Simulation summary

Within PET-OMat-S (machine-learned potential), TiBiCo2O6 (space group R3) is found to have a bulk elastic modulus of 139 GPa.
A 2D sheet of NbOS (+2.4% biaxial strain in its plane) was studied in GGA-PBEsol, where its electronic DOS in a window of about ±0.2 eV centered on the Fermi energy equals 1.187 states/eV per atom, its strain energy equals 19.68 meV/atom and its mean in-plane 2D stress (positive = tensile) equals 4.509 N/m.
Within GGA-PBEsol, NiMoSi2 (space group P21, monoclinic) is found to have an electronic DOS in a window of about ±0.2 eV centered on the Fermi energy of 0.397 states/eV per atom.
BiLi3 (space group P63/mmc, hexagonal) was studied in GGA-PBE, where its VRH shear modulus G equals 20.92 GPa, its Hill-averaged Young's modulus equals 49.29 GPa, its C11 equals 64.73 GPa, its C12 equals 14.27 GPa and its C13 equals 1.78 GPa.
ZrHf4N5 (space group I4/mmm, tetragonal) (+2% biaxial strain in the (001) plane) was studied in LDA, where its V/N equals 11.6 Å³ per atom.
zinc-blende SnGe (+1% uniaxial strain along [111]) was studied in GGA-PBE, where its a-axis lattice constant equals 6.227 Å, its theoretical density equals 5.265 g/cm3, its nearest-neighbor distance averaged over all atoms equals 2.694 Å, its smallest first-neighbour distance of tin equals 2.694 Å, its maximum first-shell Sn–neighbour separation r_max equals 2.704 Å and its mean lateral strain ε_lat equals -0.205 %.
tungstenite (WS2) (space group P63/mmc, hexagonal) (-2.25% uniaxial strain along [11-20]) was studied in r2SCAN+D3(BJ), where its V/N equals 17.7 Å³ per atom. Experiment gives unstrained WS2 (P63/mmc) a volume of 17.68 Å³/atom (diffraction).
Mo3TiN4 (space group P-6m2, hexagonal) (+2% biaxial strain in the (11-20) plane) was studied in GGA-PBE, where its electronic DOS in a window of about ±0.2 eV centered on the Fermi energy equals 0.458 states/eV per atom, its strain energy equals 16.68 meV/atom and its ⟨σ_∥⟩ (tension positive) equals 13.23 GPa.
Within MACE-MPA-0+D3(BJ) (machine-learned potential), NaBH8O7 (space group P-1, triclinic) is found to have a V/N of 8.7 Å³ per atom. In the lab, NaBH8O7 (P-1) shows a volume of 8.69 Å³/atom (diffraction).
ZnCd4S3Se2 (space group R3m, rhombohedral) (+0.8% biaxial strain in the (0001) plane) was studied in Stillinger-Weber (force field), where its strain energy equals 1.340 meV/atom and its ⟨σ_∥⟩ (tension positive) equals 1.071 GPa.
Fe4Zr3Sb2 (space group P-62m, hexagonal) (+1.5% uniaxial strain along [11-20]) was studied in SCAN (remark: doubtful: the average over energy may be far from the value at the Fermi level itself, and can even change the other way), where its electronic DOS in a window of about ±0.2 eV centered on the Fermi energy equals 0.752 states/eV per atom.
Al4Se3S (space group P3m1, trigonal) was studied in r2SCAN+rVV10, where its orientationally averaged effective hole mass (harmonic average) equals 0.535 m0, its VRH shear modulus G equals 19.30 GPa, its Hill-averaged Young's modulus equals 48.26 GPa, its C11 equals 104.7 GPa and its C12 equals 28.67 GPa.
Within GGA-PBE, Ca3MgNi14 (space group R3m) is found to have a V/N of 13.8 Å³ per atom.
MnP-type NiSi (space group Pnma) (at 10 GPa) was studied in GGA-PBE, where its electronic DOS in a window of about ±0.2 eV centered on the Fermi energy equals 0.234 states/eV per atom.
Within LDA, Cr2OSI2 (space group Pmm2, orthorhombic) is found to have a highest spin magnetic moment among all atomic sites of 2.619 Bohr magnetons.
Within r²SCAN, AlGaNP (space group P3m1, trigonal) (+1.6% biaxial strain in the (0001) plane, other dimensions held) is found to have a frequency of the lowest Γ-point optical mode (negative values denote imaginary frequencies) of 81.03 1/cm.
Within GGA-PBE, Ag6TeSe5 (space group P3m1, trigonal) (-4.5% biaxial strain in the (0001) plane, other dimensions held) is found to have a nearest-neighbor distance averaged over all atoms of 2.533 Å, a smallest first-neighbour distance of silver of 2.550 Å and a maximum first-shell Ag–neighbour separation r_max of 2.718 Å.
AuCd2 (space group Fm-3m) was studied in GGA-PBE, where its electronic DOS in a window of about ±0.2 eV centered on the Fermi energy equals 0.410 states/eV per atom and its average Fermi velocity equals 10.87 10⁵ m/s.
Cu2AgGe (space group Pm, monoclinic) (on the lattice of AgCu2Sn) was studied in TPSS, where its theoretical energy gap equals 0.00 eV.
Within PET-OMAD-S (machine-learned potential), Bi2AlIn (space group R-3m, rhombohedral) (remark: without LO-TO splitting) is found to have a highest Γ-point phonon frequency of 182 1/cm.
ZnBeSeTe (space group P3m1, trigonal) (+3% biaxial strain in the (0001) plane) was studied in HSE06@PBE, where its theoretical energy gap equals 2.10 eV.
BiPt2AgO4 (space group I4/mmm, tetragonal) was studied in MACE-MPA-0 (machine-learned potential), where its bulk elastic modulus equals 154 GPa.
Sr3CuFe2O6 (space group P4/mmm) was studied in MACE-MPA-0 (machine-learned potential), where its frequency of the lowest Γ-point optical mode (negative values denote imaginary frequencies) equals 73.76 1/cm.
Within revTPSS, Mg2CdFeO4 (space group P4/mmm) (at 10 GPa) is found to have an electronic DOS in a window of about ±0.2 eV centered on the Fermi energy of 0.347 states/eV per atom, a near-E_F spin polarization of -68.80 % and a highest spin magnetic moment among all atomic sites of 2.824 Bohr magnetons.
Within LDA, Cs3ClBr2 (space group P-6m2, hexagonal) is found to have a frequency of the lowest Γ-point optical mode (negative values denote imaginary frequencies) of 38.77 1/cm.
Within GGA-PBEsol, CrTi4N3 (space group P63/mmc, hexagonal) (on the lattice of Ti4AlN3) is found to have a total magnetic moment per atom of 0.33 Bohr magnetons per atom.
GaInN2 (space group P3m1, trigonal) (at 9 GPa) was studied in GLLB-SC, where its theoretical energy gap equals 1.30 eV. Experiment gives In0.5Ga0.5N (alloy, wurtzite, P63mc) a band gap of 1.75 eV (film, 295 K, optical absorption).
Within GGA-PBEsol, Ga2InPSb2 (space group Imm2, orthorhombic) (+2.4% uniaxial strain along [100]) is found to have a V/N of 27.7 Å³ per atom.
ZrPd4AuZn2 (space group R-3m) was studied in LDA, where its electronic DOS in a window of about ±0.2 eV centered on the Fermi energy equals 0.555 states/eV per atom.
Ag2O (space group Fm-3m) was studied in MACE-MPA-0 (machine-learned potential), where its V/N equals 15.9 Å³ per atom. In experiments on Ag2O (Pn-3m), the volume is 17.50 Å³/atom (diffraction).
A 2D sheet of SnTaS4 (+1% biaxial strain in its plane) was studied in GGA-PBEsol, where its electronic DOS in a window of about ±0.2 eV centered on the Fermi energy equals 0.424 states/eV per atom, its strain energy equals 1.980 meV/atom and its mean in-plane 2D stress (positive = tensile) equals 0.806 N/m.
Within PBE+U, TiVO4 (space group Cmmm) is found to have a highest spin magnetic moment among all atomic sites of 0.980 Bohr magnetons.